Simulation summary

With r²SCAN, we obtain for AgAu2Sc6Ga3O15 (Cm) a volume of 12.3 Å³ per atom. With r2SCAN+rVV10, we obtain for LaCdAsTe (P-3m1) a volume of 31.2 Å³ per atom. With r²SCAN, we obtain for NaSr3CdAsS3 (R3m) a volume of 26.4 Å³ per atom. Calculations on B9C2N9 (R3m) with r2SCAN+rVV10 yield a volume of 5.8 Å³ per atom. With r²SCAN, we obtain for LiGa2Al3O8 (P4332) a volume of 9.2 Å³ per atom. Calculations on NaSc6N2 (P-3m1) with r²SCAN yield a volume of 19.4 Å³ per atom. Calculations on PbMg16Hf15N32 (P-4m2) with r²SCAN yield a volume of 11.2 Å³ per atom. Calculations on CaEu2Ag2 (Cmmm) with r²SCAN yield a volume of 32.0 Å³ per atom. With r²SCAN, we obtain for Zr10Pb3B16 (P3m1) a volume of 12.8 Å³ per atom. Calculations on Nb3Ni8Pd (I4/mmm) with r²SCAN yield a volume of 12.4 Å³ per atom. With r²SCAN, we obtain for Ir2Pt2Cu (P-3m1) a volume of 14.2 Å³ per atom. Calculations on Ni2Hf7O12 (I-4m2) with r²SCAN yield a volume of 11.7 Å³ per atom. With r²SCAN, we obtain for Ca2(O2)(OH)2 (C2/m) a volume of 11.6 Å³ per atom. Calculations on Li2BeGeTe4 (I-4) with r2SCAN+rVV10 yield a volume of 27.6 Å³ per atom. With HSEsol, we obtain for AgCd11Zn4Te15F (Cm) a volume of 32.2 Å³ per atom. With GGA-PBEsol, we obtain for Cd2Nb2O7 (Ima2) a volume of 12.7 Å³ per atom. Measurements on Cd2Nb2O7 (Fd-3m) find a volume of 12.67 Å³/atom (diffraction).